First-principles data

| crystal | space group | method | shear modulus G [GPa] | modulus of elasticity [GPa] | lab value |
|---|---|---|---|---|---|
| ZrTi5V2Mn4C2 | No. 119 | r2SCAN | 80 | 196 | - |
| W2Be2C3 | No. 194 | r2SCAN | 242.6 | 579 | - |
| Fe3Cu2ZnAl4 | Pmmm | r2SCAN | 67 | 165 | - |
| Hf2Mn4InGa2C3 | Cmcm | r2SCAN | 90 | 211 | - |
| orthorhombic BiSbSe3 | Pnma | r2SCAN+rVV10 | 15 | 40 | - |
| Mg2NiSn | No. 194 | r2SCAN | 43 | 108 | - |
| magnesium heptaboride | No. 38 | r2SCAN | 158 | 366 | - |
| zircon-type scandium arsenate | - | r2SCAN | 77 | 199 | - |
| TiMn4Al3 | R-3m | r2SCAN | 63 | 155 | - |
| FeMoCl6 | P-31m | r2SCAN+U+rVV10 | 6 | 17 | - |
| VO2 | P21/c | r2SCAN | 66 | 175 | - |
| colquiriite-type LiCaFeF6 | - | r2SCAN+U | 33 | 85 | - |
| Al3O4(OH) | Cc | r2SCAN | 149 | 361 | - |
| Zr6MnRu3Al2O2 | No. 166 | r2SCAN | 92 | 233 | - |
| Mn3CoSi4 | No. 146 | r2SCAN | 107 | 269 | - |
| In3Ti2S8 | No. 44 | r2SCAN | 27 | 69 | - |
| Ni4OsTa3Te4 | No. 10 | r2SCAN+rVV10 | 31 | 79 | - |
| Fe5Co3Ni2 | No. 166 | r2SCAN | 64 | 172 | - |
| HgInTe2 | No. 166 | r2SCAN+rVV10 | 23 | 61 | - |
| spinel magnesium orthosilicate | - | r2SCAN | 129 | 316 | shear modulus 119 GPa (γ, ringwoodite, spinel, single crystal, 298 K); Mg2SiO4 (Pnma): Young's modulus 198 GPa (296 K, from the bulk modulus and Poisson's ratio measured by Chung) |
| NaCaGd2Y3O5Br2Cl4 | No. 8 | r2SCAN | 19 | 47 | - |
| Mg7VO8 | No. 123 | r2SCAN+U | 131 | 313 | - |
| NiPd4 | No. 164 | r2SCAN | 63 | 168 | - |
| Na2NiSiO4 | No. 10 | r2SCAN | 93 | 231 | - |
| MnAl3PS4 | P3m1 | r2SCAN+rVV10 | 28 | 72 | - |
| Al2W3N6 | No. 8 | r2SCAN | 208 | 508 | - |
| K2CuCl4 | P42/mnm | r2SCAN+U | 5 | 13 | - |
| CoTiN2 | No. 156 | r2SCAN | 88 | 231 | - |
| Al2SiO5 | No. 9 | r2SCAN | 160 | 396 | Al2SiO5 (sillimanite, Pnma): shear modulus 91.5 GPa (298 K, Voigt-Reuss-Hill average), Young's modulus 236 GPa (single crystal, isotropic average) |
| HfNi3 | No. 194 | r2SCAN | 86 | 226 | - |
| CeThO4 | No. 123 | r2SCAN | 83 | 218 | - |
| brownmillerite-type Ca2MnFeO5 | - | r2SCAN+U | 59 | 155 | - |